Simulation summary

Crystal, Symmetry, Case, Theory, Remark, Result, measured
TlBPAs, R3m, -, DFT-LDA, -, lowest q = 0 optical phonon frequency ν_opt (minus sign if imaginary) 46.32 cm⁻¹, -
TiPbSe3, Amm2, -, GGA-PBE, -, heat of formation -0.69 eV/atom, -
ScGaAl2N4, Pm, "+4.5% biaxial strain in the (010) plane, other dimensions held", GGA-PBEsol, doubtful, hole effective mass mh* harmonically averaged over directions 1.370 mₑ, -
Ni4SeTe3, P-6m2, -, GGA-PBE, -, DOS at the Fermi level 0.522 states/eV per atom, -
bismuth antimonide, P63mc, -, RPBE, doubtful, density of states N(E) averaged over approximately EF ± 0.2 eV 0.311 states/eV per atom, -
GeSiCSn, Cm, +1% uniaxial strain parallel to [001], PET-MAD-S 1.6 (machine-learned potential), -, volume per atom 18.4 Å³ per atom, -
IrRu4, Cm, -1.5% uniaxial strain parallel to [010], GGA-PBEsol, -, calculated VBM–CBM gap 0.00 eV, -
6H-silicon carbide, P63mc, biaxially strained by -1% in the (10-10) plane, GGA-PBE, -, volume per atom 10.3 Å³ per atom, "unstrained SiC (6-layer polytype, P63mc): volume = 10.36 Å³/atom (diffraction)"
RuTiBa2O6, Fm-3m, Fm-3m starting geometry, HSE, -, max. atomic spin moment ms 1.197 μB, -
B2 ScMg, -, -0.8% uniaxial strain parallel to [110], r²SCAN, -, calculated density 2.480 g cm⁻³; nearest-neighbor distance averaged over all atoms 3.106 Å; smallest first-neighbour distance of scandium 3.106 Å; largest Sc–ligand distance in the first coordination shell 3.117 Å; mean lateral strain ε_lat 0.217 %, -
ZnHgCdS3, P3m1, biaxially strained by -2.4% in the (0001) plane, SevenNet-0 (machine-learned potential), -, strain energy per atom 8.375 meV atom⁻¹; average in-plane stress (σxx + σyy)/2 (tensile > 0) -2.331 GPa, -
GST124, I-4m2, at p = 0.5 GPa, r²SCAN, -, calculated VBM–CBM gap 0.00 eV, -
Ca3AsPO8, R3m, +3% uniaxial strain parallel to [11-20], GGA-PBEsol, -, electron band mass 0.51 mₑ, -
Zn3HgSe2Te2, Pmm2, "under uniaxial strain of +1.5% in the [100] direction, other dimensions fixed", GGA-PBEsol, -, nearest-neighbor distance averaged over all atoms 2.552 Å; smallest first-neighbour distance of zinc 2.498 Å; largest Zn–ligand distance in the first coordination shell 2.625 Å, -
orthorhombic perovskite potassium niobate, -, "under uniaxial strain of +2% in the [100] direction, other dimensions fixed", GGA-PBE, -, strain energy per atom 4.853 meV atom⁻¹; applied uniaxial stress (σ > 0 for tension) 6.003 GPa, -
LiMoP2O8, P21/c, -, GGA-PBEsol, doubtful: it includes the strain energy of another functional's geometry, heat of formation -2.15 eV/atom, -